Computed values

We ran GGA-PBEsol on Hf2Au8Zn [Immm] and found that its average volume per atom is 18 Å³/atom.

We ran r2SCAN meta-GGA on the monoclinic GaCuMg<sub>4</sub> (001) surface [C2/c] (4.8 Å film) and found that its work function Φ is 3.5 eV.

We ran MACE-MPA-0 (machine-learned potential) on RhPt4Cu7 [P-3m1] and found that its bulk modulus B<sub>0</sub> is 188 GPa.

When a S atom occupying a Cl lattice site (S<sub>Cl</sub>) in trigonal RhKRb<sub>2</sub>Cl<sub>6</sub> [P-3m1] (1 in 18) is calculated with r2SCAN+rVV10, the total magnetization of the cell is 1 Bohr magnetons and the maximum local spin moment is 0.461 Bohr magnetons.

We ran GGA-PBEsol on a Sc atom occupying a Zr lattice site (Sc<sub>Zr</sub>) (next to 8 In, 1 Mg and 3 Zr) in triclinic In<sub>6</sub>Zr<sub>5</sub>Mg [P-1] (1 in 10) and found that its energy of substitution is -0.2 eV.

We ran BEEF-vdW on monoclinic PtNi<sub>3</sub>Co<sub>2</sub>Si<sub>6</sub> [Pm] and found that its average volume per atom is 12 Å³/atom.

We ran r2SCAN+rVV10+SOC on a Pb atom occupying an Ag lattice site (Pb<sub>Ag</sub>) in rhombohedral SnAg<sub>3</sub>Y<sub>3</sub>Se<sub>8</sub> [R-3m] (1 in 6) (remark: doubtful: it includes the strain energy of another functional's geometry) and found that its energy of substitution is -0.6 eV.

We ran HSE06 hybrid DFT on an Ag atom occupying an In lattice site (Ag<sub>In</sub>) in epsilon-In<sub>2</sub>S<sub>3</sub> (1 in 16) and found that its theoretical occupied-unoccupied gap is 0.791 eV, its total magnetization of the cell is 2 Bohr magnetons and its maximum local spin moment is 0.384 Bohr magnetons.

We ran r2SCAN meta-GGA on N substituting for S (site 3 of 3) in Ca6S5 [C2/m] (1 in 15) and found that its lattice parameter a is 6.920 angstrom, its unit-cell parameter b is 11.97 angstrom, its c-axis length is 6.902 angstrom, its average bond length at the dopant site (6 nearest neighbors) is 2.548 angstrom and its ΔV<sub>atom</sub>/V<sub>atom</sub> is -1.926 %.

We ran r2SCAN-L on tetragonal Al<sub>2</sub>PtRu [P4/mmm] and found that its mean density of states in a window of roughly ±0.4 eV centred on E<sub>F</sub> is 0.198 states/eV per atom.

We ran MACE-MPA-0+D3(BJ) (machine-learned potential) on orthorhombic Rb<sub>4</sub>K<sub>8</sub>SbAsBi<sub>2</sub> [Imm2] and found that its bulk modulus B<sub>0</sub> is 12 GPa.

When La2Pd4GeAs3 [C222] is calculated with HSE06 hybrid DFT, the mean density of states in a window of roughly ±0.4 eV centred on E<sub>F</sub> is 0.330 states/eV per atom.

When the cubic Mg<sub>3</sub>Ba (110) surface [Fm-3m] (16.5 Å film) is calculated with TM, the work function Φ is 2.6 eV.

We ran r2SCAN meta-GGA on a neutral vacant Pd site (Va<sub>Pd</sub>) in tetragonal Pd<sub>4</sub>Mo [I4/m] (30-atom cell) and found that its mean density of states in a window of roughly ±0.4 eV centred on E<sub>F</sub> is 0.752 states/eV per atom.

We ran HSE06 hybrid DFT on the C49 HfGe<sub>2</sub> (110) surface (3.7 Å film) and found that its theoretical band-gap energy is 0.0 eV. Experimentally, bulk HfGe2 (Cmcm) has a band gap of 0 eV (a metal, no gap).

We ran r2SCAN+rVV10 on a sheet of CoSe2 [P-3m1] (2 layers) and found that its mean density of states in a window of roughly ±0.2 eV centred on E<sub>F</sub> is 0.616 states/eV per atom.

We ran r2SCAN+D3(BJ)-ATM on the orthorhombic SnTiSb (010) surface [Fddd] (12.1 Å film) and found that its surface energy γ is 1.2 J/m^2.

We ran r2SCAN meta-GGA on the monoclinic Zn<sub>3</sub>SeTe<sub>2</sub> (010) surface [Cc] (6.3 Å film) and found that its surface energy γ is 0.4 J/m^2.

When orthorhombic Al<sub>2</sub>AuCa [Cmcm] is calculated with r2SCAN meta-GGA, the lattice parameter a is 4.340 angstrom, the unit-cell parameter b is 10.45 angstrom and the c-axis length is 7.089 angstrom.

When tetragonal AlCuAgTi [P4mm] is calculated with TM, the mean density of states in a window of roughly ±0.2 eV centred on E<sub>F</sub> is 0.681 states/eV per atom and the mean Fermi speed is 3.623 10⁵ m/s.

We ran r2SCAN+D3(BJ) on a nanosheet of orthorhombic Ga<sub>2</sub>Te<sub>5</sub> [Cmc2<sub>1</sub>] (2 layers) and found that its theoretical band-gap energy is 1.0 eV. In the lab, Ga2Te5 (I4/m) shows a smallest direct gap of 1.36 eV (film, optical absorption corrected for scattering).

When orthorhombic Al<sub>4</sub>Ag<sub>2</sub>Cu<sub>3</sub> [Imm2] is calculated with EAM (force field), the Hill shear modulus is 38.22 GPa, the isotropic Young's modulus in the Voigt–Reuss–Hill (VRH) scheme is 103.6 GPa, the maximum phonon frequency at Γ (simulation cell) is 278.3 cm^-1, the Cu<sub>5</sub>Al<sub>4</sub>–Ag<sub>5</sub>Al<sub>4</sub> mixing energy (I4/mmm endmembers as reference) is 9.119 meV per atom, the VRH Poisson's ratio is 0.355 and the polycrystalline P-wave velocity is 5.249 km s⁻¹.

We ran GGA-PBEsol on the (110) surface of WIr2Ga [P4/mmm] (4.0 Å film) and found that its theoretical band-gap energy is 0.0 eV.

We ran GGA-PBEsol on rhombohedral AlCuCaBa [R3m] and found that its mean density of states in a window of roughly ±0.4 eV centred on E<sub>F</sub> is 0.911 states/eV per atom.